We ran DFT (PBEsol) on ordered Ca₄Mg₁.₅Zn₁.₅ in #38 and found that its atomic volume is 29.1 Å³/atom.
We ran DFT (r2SCAN) on AuCu3-type UPb3 in Pm-3m (remark: not the ground state) and found that its atomic volume is 27.9 Å³/atom. Experimentally, it has a volume of 27.36 Å³/atom (diffraction).
We ran hybrid DFT (HSE06) on Nb3Ir5 in Amm2 and found that its atomic volume is 15.2 Å³/atom.
We ran hybrid DFT (HSE06) on AgAlSe₂ in #156 and found that its atomic volume is 21.4 Å³/atom. As measured, AgAlSe2 (I-42d) has a volume of 23.83 Å³/atom (diffraction).
When SnTeS₄ in #12 is calculated with r2SCAN+D3(BJ), the atomic volume is 23.9 Å³/atom.
We ran PET-OMat-S (machine-learned potential) on Nb₄C₅ in #87 and found that its atomic volume is 12.3 Å³/atom.
We ran DFT (PBEsol) on Co₄Fe₄PdPt₃Ni₄ in #12 and found that its atomic volume is 12.0 Å³/atom.
When Ca2LaNi in P4mm is calculated with DFT (PBEsol), the atomic volume is 29.4 Å³/atom.
We ran DFT (r2SCAN) on BaZnIn₃ in #107 and found that its atomic volume is 27.4 Å³/atom.
When BaSrMgS2I2 in I4mm is calculated with DFT (r2SCAN), the atomic volume is 30.9 Å³/atom.
When ordered Pd₃Al₀.₅In₀.₅ in #225 is calculated with optB86b-vdW, the atomic volume is 15.3 Å³/atom.
When MgZn₂HgSSe₃ in #6 is calculated with DFT (PBEsol), the atomic volume is 24.0 Å³/atom.
When RhCo₃Pt in #160 is calculated with DFT (PBEsol), the atomic volume is 12.3 Å³/atom.
We ran HSE06+D3 on AgGaP₂Se₆ in #163 and found that its atomic volume is 24.0 Å³/atom. As measured, AgGaP2Se6 (P-31c) has a volume of 23.44 Å³/atom (diffraction).
When InGaAl2P2Sb2 in Cm is calculated with DFT (r2SCAN), the atomic volume is 25.8 Å³/atom.
When Ba4SiGeTe8 in Pm is calculated with DFT (r2SCAN), the atomic volume is 38.6 Å³/atom.
When TaNb2Mo2Si10 in Fmmm is calculated with DFT (PBEsol), the atomic volume is 14.0 Å³/atom.
When Ir2ZnGa in Cmmm is calculated with DFT (PBEsol), the atomic volume is 13.5 Å³/atom.
When Hf₅W₄ in #139 is calculated with PET-MAD-S 1.6 (machine-learned potential), the atomic volume is 19.0 Å³/atom.
We ran DFT (PBEsol) on VIr₃In₂ in #123 and found that its atomic volume is 15.5 Å³/atom.
When Ir₈Ni in #71 is calculated with DFT (PBEsol), the atomic volume is 13.7 Å³/atom.
When Ca₂MgTe₃ in #71 is calculated with r2SCAN+D3(BJ), the atomic volume is 29.9 Å³/atom.
We ran r2SCAN+rVV10 on BeGeN₂ in #33 and found that its atomic volume is 9.2 Å³/atom.
We ran DFT (r2SCAN) on MnRuNiAl in #216 and found that its atomic volume is 12.7 Å³/atom.
When Sr₄Cu₃Pd in #6 is calculated with PET-MAD-S 1.6 (machine-learned potential), the atomic volume is 31.8 Å³/atom.
When Pb5SnSeS5 in Pm is calculated with hybrid DFT (HSE06), the atomic volume is 26.8 Å³/atom.
When V₄PdAu₃Ni₁₆ in #215 is calculated with PET-OMat-S (machine-learned potential), the atomic volume is 12.2 Å³/atom.
When Ta₄Mo in #166 is calculated with PET-MAD-S 1.6 (machine-learned potential), the atomic volume is 17.6 Å³/atom.
We ran DFT (r2SCAN) on NbW2Ta in Immm and found that its atomic volume is 16.8 Å³/atom.
We ran DFT (r2SCAN) on Ca₃Zn₂As₄ in #12 and found that its atomic volume is 22.2 Å³/atom.
We ran PET-OMat-S (machine-learned potential) on Ba₃SrLa₄N₄Se₄ in #1 and found that its atomic volume is 30.1 Å³/atom.
We ran hybrid DFT (HSE06) on irarsite (IrAsS) in P213 and found that its atomic volume is 16.1 Å³/atom.